First-principles data

Formula; Space group; Case; Functional; Remark; Result; experiment
AlSb; Cmc21; neutral Sb interstitial, under +0.5% of biaxial strain in the (11-20) plane, 32-atom cell, Al-rich; DFT-LDA; doubtful: it includes the strain energy of another functional's geometry; formation energy 2.8 eV; -
TaMo₄(110) surface; I4/m; 14.9 Å thick film; PET-OMAD-S (machine-learned potential); -; surface energy 3.3 J/m2; -
L12 MnPt₃; Pm3̄m; neutral missing Pt atom (v_Pt), Mn-rich limit, 32-atom supercell; DFT (PBE); -; formation energy 1.3 eV; -
VTaSe₄(100) surface; Cmmm; 8.7 Å thick film; DFT (PBE); -; surface energy 0.2 J/m2; -
ZrSiO₄(110) surface; I4₁/amd; 7.0 Å thick film; DFT (PBE); -; ionization energy 7.8 eV; -
Sr₂MgB₂S₆(100) surface; C2/m; 14.5 Å thick film; RPBE; doubtful: it includes the strain energy of another functional's geometry; surface energy 0.3 J/m2; -
Pb5Se4Te; C2/m; (110) surface, 8.2 Å film; DFT (PBEsol); -; ionization energy 4.7 eV; -
La₂CdSi(010) surface; Amm2; 9.1 Å thick film; DFT-LDA; -; density of states within about 0.2 eV of the Fermi level 1.143 states/eV per atom; -
PdPtCd₄Zn₂; Pmm2; -; DFT (PBE); -; density of states within about 0.4 eV of the Fermi level 0.346 states/eV per atom; -
Ga₂Al₄PAs₅; P3m1; neutral missing Al atom (v_Al) (site 4 of 4), 36-atom cell, μi = μi(pure element); PET-OMAD-S (machine-learned potential); -; formation energy 3.9 eV; -
SiGe; P3m1; P substituting for Si, 1 in 18; PET-OMat-S (machine-learned potential); -; substitution energy 0.1 eV; -
Pb2SSe; Pmn21; -; DFT (PBE); doubtful: the gap is so narrow that the bands may be inverted; mean electron effective mass 0.13 m_e; -
Li₄NH(001) surface; I4₁/a; 7.4 Å thick film; DFT (PBEsol); -; electron affinity 1.5 eV; -
AlInO3; R3c; (11-20) surface, 7.8 Å film; DFT (PBE); -; surface energy 1.2 J/m2; -
CrSiTe₃; R3̄; -; DFT-LDA; -; largest spin moment on one atom 3.495 μB; ordered moment 2.8 μB (rhombohedral van der Waals layered, single crystal, for Cr, 2 K, isothermal magnetization)
TiGeO₄(010) surface; Cmmm; 16.3 Å thick film; DFT (PBEsol); doubtful: it includes the strain energy of another functional's geometry; surface energy 1.1 J/m2; -